First-principles data

W3Re4B3 [P63mc] was studied in DFT-r2SCAN, where its net magnetization equals 0.00 μ_B/atom.
LuHfNbO6 [Cc] was studied in DFT-HSE06, where its cell volume per atom equals 12.1 Å3/atom.
Within r2SCAN+rVV10, InSbS3 [Pnma] is found to have a negative of the reaction energy for O2 uptake of 4.00 eV per molecule and a first-step O2 uptake by mass of 28.8 %.
SrCeN2 [I4_1/amd] was studied in DD-r2SCANH with spin-orbit coupling, where its calculated VBM–CBM gap equals 1.73 eV.
Mn3O8 [R-3m] was studied in r2SCAN+U, where its enthalpy of formation equals -1.08 eV per atom.
Within rev-vdW-DF2, Li2HfS3 [Immm] is found to have a mass per unit volume of 4.62 g/cc.
K2SrSn4 [Cmcm] was studied in DFT-r2SCAN, where its mass per unit volume equals 3.58 g/cc and its cohesive energy equals 2.68 eV per atom.
inverse spinel manganese cobaltite [Imma] was studied in DFT-r2SCAN (remark: the magnetic order is undecided), where its net magnetization equals 0.43 μ_B/atom. In experiments on Co2MnO4 (spinel, Fd-3m), the saturation moment per atom is 0.014 μB (0 K, approximate).
Within DFT-r2SCAN, La3Ta4N3 [P4/nmm] is found to have a mass per unit volume of 10.56 g/cc, a cohesive energy of 6.63 eV per atom and an electronic DOS g(EF) of 0.60 per eV per atom.
Within DFT-PBE, UCo4B4 [P4_2/nmc] is found to have a net magnetization of 0.00 μ_B/atom.
La2Mn2Si2N [C2/m] was studied in DFT-r2SCAN, where its calculated VBM–CBM gap equals 0.00 eV.
Within DFT-r2SCAN, Sr3Mn2As2Te2 [R-3m] is found to have an energy by which FM order is favored over the best competing order of -243 meV per magnetic atom.
Within DFT-r2SCAN, V6FeRh [Pm-3] is found to have a highest magnetic moment on any atom of 1.95 μB, a magnetization of 0.00 T, an abs((N_↑ − N_↓)/(N_↑ + N_↓)) at EF of 0.0 % and an energy by which FM order is favored over the best competing order of -64.7 meV per magnetic atom.
TlSbO2 [C2/c] was studied in HSE06+D3, where its enthalpy of formation equals -1.05 eV per atom.
As2TeSe2 [Cm] was studied in HSE06+D3, where its calculated VBM–CBM gap equals 0.60 eV. Experimentally, As2TeSe2 (amorphous) has an optical gap of 1.01 eV (optical absorption edge).
Li2CoAl2 [I4/mmm] was studied in DFT-PBE, where its enthalpy of formation equals -0.30 eV per atom.
Within HSEsol, Cu2MgSiTe4 [I-42m] is found to have a net magnetization of 0.00 μ_B/atom.
TaSbO4F2 [I2_12_12_1] was studied in DFT-r2SCAN, where its mass per unit volume equals 4.66 g/cc and its cohesive energy equals 5.41 eV per atom.
RbAg3S2 [P-3m1] was studied in DFT-r2SCAN, where its cell volume per atom equals 29.0 Å3/atom. As measured, RbAg3S2 (C2/m) has a volume of 23.08 Å³/atom (diffraction).
Within DFT-HSE06, Na2ZnSe2 [Ibam] is found to have a net magnetization of 0.00 μ_B/atom.
Within r2SCAN+rVV10, NaBiSe2 [R-3m] is found to have a mass per unit volume of 6.14 g/cc, a signed distance to the hull of all other phases (positive above) of -77 meV atom⁻¹ and a cohesive energy of 3.13 eV per atom. When NaBiSe2 (NaCl type, disordered cations, Fm-3m) is measured, the density is 6.4 g/cm³ (powder, pycnometer).
Within r2SCAN+U, MnFe2GeO6 [R-3] is found to have a highest magnetic moment on any atom of 4.17 μB, a magnetization of 0.00 T and an energy by which FM order is favored over the best competing order of -208 meV per magnetic atom.
ordered Cs0.5Li0.5F [Fd-3m] was studied in DFT-PBE, where its enthalpy of formation equals -2.70 eV per atom.
lithium aluminum disulfide (LiAlS2) [P-4m2] was studied in HSEsol, where its calculated VBM–CBM gap equals 4.14 eV.
MgCo2Sn [I4/mmm] was studied in DFT-r2SCAN, where its enthalpy of formation equals 0.04 eV per atom.
AlV2F9 [P-3m1] was studied in r2SCAN+U, where its highest magnetic moment on any atom equals 1.53 μB, its magnetization equals 0.00 T and its energy by which FM order is favored over the best competing order equals -5 meV per magnetic atom.
LuHfTaO6 [Cm] was studied in r2SCANh, where its net magnetization equals 0.00 μ_B/atom.
Mn3Fe [P-3m1] was studied in DFT-PBE, where its elastic shear modulus equals 95 GPa and its Young's modulus of elasticity equals 217 GPa.
Within r2SCAN+D4, LiOH·H2O [Cm] is found to have an enthalpy of formation of -1.31 eV per atom. Experiment gives LiOH(H2O) (C2/m) a formation enthalpy of -788.3 kJ/mol (298 K).
Within r2SCAN+U, with Eu²⁺ and U = 5 eV, Eu3PbO [Pm-3m] is found to have a lowest-lying empty 4f level position calculated with r2SCAN + Hubbard U of 8.5 eV and an uppermost filled 4f level position calculated with r2SCAN + Hubbard U of -1.8 eV.
Ni2MnTeO6 [R3] was studied in r2SCAN+U, where its cell volume per atom equals 10.8 Å3/atom.
Within vdW-DF3-opt2, BiGaO3 [Cm] is found to have a net magnetization of 0.00 μ_B/atom.